Q: What does WC give for Zr3V (space group Fm-3m)?
A: The computed band gap is 0.00 eV.

Q: What does DFT-PBE give for B2 AuY (space group Pm-3m)?
A: The density of states within about 0.2 eV of the Fermi level is 0.594 states/eV per atom and the mean Fermi velocity is 6.125 10⁵ m/s.

Q: What does DFT-r2SCAN give for yttrium nickel borocarbide (space group I4/mmm)?
A: The resistivity times mean free path, ρλ (along c) is 11.33 10⁻¹⁶ Ω m².

Task: estimate the DFT-PBEsol result for LiNaN2O6 (space group R-3).
Answer: mean electron effective mass 3.01 electron masses

Q: What does revPBE give for zinc-blende boron phosphide (space group F-43m) (-2% axial strain in the [111] direction)?
A: The volume is 11.6 Å³ per atom.
As measured, unstrained BP (F-43m) has a volume of 11.68 Å³/atom (diffraction).

Q: What does MACE-MPA-0 (machine-learned potential) give for RhLiO2 (space group R-3m) (remark: without LO-TO splitting)?
A: The highest zone-center phonon frequency is 776 cm⁻¹.

Task: estimate the DFT-PBEsol result for InGaN2 (space group P-4m2) (+2.4% uniaxial strain along [001]).
Answer: volume 13.4 Å³ per atom

Task: estimate the DFT-PBEsol result for delafossite silver indium oxide (space group R-3m).
Answer: lattice constant a 3.275 Å, lattice constant c 18.83 Å, density 7.255 g/cm³, mean distance to the nearest neighbour 2.093 Å, shortest distance from O to its first shell of neighbours 2.066 Å and longest distance from O to its first shell of neighbours 2.174 Å
When it is measured, a = 3.277, c = 18.878 Å (diffraction).

Q: What does PET-OMAD-S (machine-learned potential) give for D022 titanium trialuminide (space group I4/mmm) (under 6 GPa pressure)?
A: The bulk modulus is 123 GPa.
Experiment gives TiAl3 (tI8, I4/mmm) at ambient pressure a bulk modulus of 105.6 GPa (polycrystal, average of single-crystal constants).

Q: What does DFT (LDA) give for AlB2-type yttrium diboride (space group P6/mmm)?
A: The volume is 11.6 Å³ per atom.
In experiments on it, the volume is 12.12 Å³/atom (diffraction).

Task: estimate the DFT-PBE result for ZrHf3N4 (space group Pm-3m).
Answer: volume 11.9 Å³ per atom

Task: estimate the DFT-r2SCAN result for CsCl-type PdMg (space group Pm-3m).
Answer: bulk modulus 103 GPa

Task: estimate the PET-OMAD-S (machine-learned potential) result for CuAu-ordered GaInSb2.
Answer: shear modulus (Hill average) 22.72 GPa, Young's modulus (Hill average) 57.87 GPa, elastic constant C11 78.05 GPa, elastic constant C12 15.51 GPa, elastic constant C13 33.04 GPa and elastic constant C33 64.51 GPa

Q: What does DFT-r2SCAN give for cubic potassium bismuthide (space group Fm-3m) (under 1 GPa pressure)?
A: The lattice constant a is 8.423 Å, the density is 3.627 g/cm³, the mean distance to the nearest neighbour is 3.647 Å, the shortest distance from K to its first shell of neighbours is 3.647 Å, the longest distance from K to its first shell of neighbours is 3.647 Å and the change in volume is -6.267 %.
When K3Bi (BiF3 type, Fm-3m) at ambient pressure is measured, a = 8.805 Å. When K3Bi (P63/mmc) at ambient pressure is measured, the density is 2.98 g/cm³.

Task: estimate the DFT-PBEsol result for ω-titanium (+0.5% axial strain in the [1-100] direction).
Answer: density of states within about 0.2 eV of the Fermi level 0.949 states/eV per atom, mean Fermi velocity 2.285 10⁵ m/s, Drude plasma energy (mean over directions) 3.201 eV, resistivity times mean free path, ρλ (mean over directions) 14.48 10⁻¹⁶ Ω m², energy relative to the unstrained cell 0.205 meV/atom and uniaxial stress, positive in tension 0.822 GPa
Experimentally, unstrained Ti (P63/mmc) has a plasma energy of 2.52 eV (Drude fit by eye to infrared optical constants).

Task: estimate the DFT-PBEsol result for zinc silicon nitride (space group P3m1).
Answer: bulk modulus 186 GPa